Computed values

| Crystal | Space group | System | Functional | Result | observed |
|---|---|---|---|---|---|
| Zr2MoMnGe2 | #115 | (001) surface plane | r2SCAN meta-GGA | work function 3.15 eV | - |
| Zr2Be17 | R-3m | (0001) surface | r2SCAN+rVV10 | surface energy 2.77 J/m² | - |
| Hf12TlGe4C6Bi | P-6 | - | r2SCAN meta-GGA | density 12.23 g/cm³; cohesive energy 6.73 eV/atom; states at Fermi level 0.353 per eV per atom | - |
| AgAlO2 (silver aluminate) | #194 | - | an optimally tuned hybrid (PBE-based) | tuned share of exact exchange at short range 32.5 %; spread of the Wannier function that it's tuned on 0.94 Å² | - |
| HfB4O8 | #15 | - | HSE06 hybrid DFT | calculated least direct gap 5.87 eV; density 5.54 g/cm³; energy above competing phases 52 meV/atom | - |
| K5As4 | #12 | - | GGA-PBEsol | calculated band gap 0.00 eV | - |
| ThCo3 | #62 | - | r2SCAN meta-GGA | density 10.34 g/cm³; energy above competing phases 90 meV/atom; cohesive energy 5.04 eV/atom; states at Fermi level 0.81 per eV per atom | - |
| BaNb16V9Cr12Si8 | P-6m2 | - | r2SCAN meta-GGA | density 6.87 g/cm³; energy above competing phases 121 meV/atom; cohesive energy 5.17 eV/atom; states at Fermi level 0.55 per eV per atom | - |
| CuZnBeSi4BN8 | #31 | - | HSE06 hybrid DFT | calculated band gap 4.52 eV | - |
| KZn15S15Cl | #6 | - | r2SCANh | volume 20.6 Å³ per atom | - |
| Na2ZrSnS4 | #13 | - | r2SCAN+rVV10 | volume 21.8 Å³ per atom | - |
| Rb3(SH)2(SeH) | P21/c | - | HSE06 hybrid DFT | calculated least direct gap 4.07 eV; calculated band gap with spin-orbit coupling 3.98 eV | - |
| BaAg2SiSe4 | #23 | - | HSE06 with spin-orbit coupling | calculated band gap 1.22 eV | BaAg2SiSe4 (tetragonal, I-42m): band gap 1.83 eV |
| Li2CaMgAl2N4 | P-1 | - | r2SCAN meta-GGA | bulk modulus 115 GPa | - |
| BaMg2Au4 | #139 | - | r2SCAN meta-GGA | formation energy -0.63 eV per atom | - |
| CuCo7As16O48 | C2/m | - | HSE06 hybrid DFT | density 5.69 g/cm³; energy above competing phases 1 meV/atom | - |
| Mg2CdTe3 | #36 | (010) surface plane | r2SCAN+rVV10 | semilocal ionisation energy 5.98 eV; semilocal electron affinity 3.67 eV | - |
| Ni2VSn | #63 | - | r2SCAN meta-GGA | volume 15.6 Å³ per atom | Ni2VSn (Fm-3m): volume 13.74 Å³/atom (diffraction) |
| SnBiSbTe | #160 | - | r2SCAN+rVV10 | density 7.35 g/cm³; energy above competing phases -7 meV/atom; cohesive energy 2.98 eV/atom | - |
| SnMoO4 | P213 | - | r2SCAN+U+rVV10 | shear modulus 22 GPa; Young's modulus 53 GPa | - |
| RbIn3Ta3WO12 | #166 | (0001) surface plane | r2SCAN meta-GGA | surface energy 0.90 J/m² | - |
| Mg5Zn2As2Te4 | P-3m1 | - | r2SCAN+rVV10 | calculated band gap 1.15 eV | - |
| Nb2PSe2 | R3m | - | r2SCAN meta-GGA | volume 20.1 Å³ per atom | - |
| Y5IrSn3 | P63/mcm | - | r2SCAN meta-GGA | calculated band gap 0.00 eV | - |